Task: estimate the HSE06 result for Gd5YAg4Al2 [I4/mmm].
Answer: calculated band gap 0.0 eV

Q: What does PBEsol give for TiOsCoGa [F-43m] (on the lattice of TiFeCoGa)?
A: The calculated band gap is 0.0 eV.

Task: estimate the HSE06 result for Al5P2As3 [Imm2].
Answer: calculated band gap 2.1 eV

Q: What does PBEsol give for ordered PbS0.25Se0.5Te0.25 [P4/mmm] (+1% biaxial strain in the (001) plane, other dimensions held) (remark: doubtful: the gap is so narrow that the bands may be crossed or inverted)?
A: The calculated band gap is 0.0 eV.

Q: What does DSH give for TiSe2I2 [C2/m]?
A: The calculated band gap is 2.1 eV.

In the lab, PbHfO3 (perovskite, Pbam) shows a band gap of 3.4 eV (optical measurement).
Q: What does HSE06 give for lead hafnate (PbHfO3) [R3c]?
A: The calculated band gap is 4.1 eV.

Q: What does HISS+SOC give for ordered In1.25Al0.75NSb [R3m]?
A: The calculated band gap is 0.0 eV.

Q: What does AM05 give for CaCu2In [Pmma]?
A: The calculated band gap is 0.0 eV.

Task: estimate the r2SCAN result for TlRbSe [F-43m].
Answer: calculated band gap 1.5 eV

Q: What does r2SCAN give for TiNbC [R-3m]?
A: The calculated band gap is 0.0 eV.

Q: What does PBEsol give for PbGe3Si [Imm2] (+1.5% uniaxial strain along [010])?
A: The calculated band gap is 0.0 eV.

Q: What does HSE06+D3(BJ) give for CuAg3Br4Cl4 [C2/m]?
A: The calculated band gap is 0.0 eV.